AlGa4 in C2/m by PET-MAD-S 1.6 (machine-learned potential) => energy of formation 0.1 eV/atom
CdLi2I4 in P-42m, +2.4% biaxial strain in the (001) plane by r²SCAN => static permittivity 6
Ca2Rh in I4/mmm by GGA-PBEsol (remark: without LO-TO splitting) => top optical phonon 224 cm-1
GaTi6Si in Pm-3 by SG4 => density of states within about 0.2 eV of the Fermi level 1.369 states/eV per atom
InTe in Fm-3m, -1% uniaxial strain along [111] by CHGNet 0.3.0 (machine-learned potential) => volume 31 Å³/atom; vs experimental value: unstrained InTe (Fm-3m): volume 29.22 Å³/atom (diffraction)
InSiTe3 in R-3 by LDA => shear modulus (Hill average) 15.92 GPa, Young's modulus (Hill average) 40.41 GPa, elastic constant C11 81.91 GPa, elastic constant C12 26.91 GPa, elastic constant C13 12.55 GPa, elastic constant C33 30.61 GPa
AlGa5Ag2 in I4/mmm by MACE-MPA-0 (machine-learned potential) => energy of formation 0.0 eV/atom
Hg3CdSeTe3 in Pmm2, on the lattice of Hg3ZnSeTe3 by SOGGA => calculated band gap 0.0 eV
TiHfTe4 in P2/m, at 4.5 GPa by HSE06+D3(BJ) (remark: without LO-TO splitting) => top optical phonon 300 cm-1
RuOsCaO6 in P312, on the lattice of SrOsRuO6 by GW (G0W0@r2SCAN) => calculated band gap 0.4 eV
K3RbIn2Sb2 in Pm, on the lattice of K3RbAg2Sb2 by GGA-PBEsol (remark: without LO-TO splitting) => top optical phonon 162 cm-1
Co3Ag3O4 in R-3m by PBEsol+SOC (remark: not the ground state) => calculated band gap 0.0 eV
Mg2Na2PAs in P4mm by LAK (remark: doubtful: the cell isn't fully relaxed) => mean electron mass 0.70 m_e
PtRh2Nb in P4/mmm by PET-MAD-S 1.6 (machine-learned potential) => volume 15 Å³/atom
MgCdHg2S4 in I-42m by GGA-PBEsol => energy of formation -0.6 eV/atom
ReMo2SSe5 in Cm by rVV10 => density of states within about 0.2 eV of the Fermi level 0.536 states/eV per atom, shear modulus (Hill average) 26.31 GPa, Young's modulus (Hill average) 66.83 GPa, Poisson's ratio (Hill average) 0.270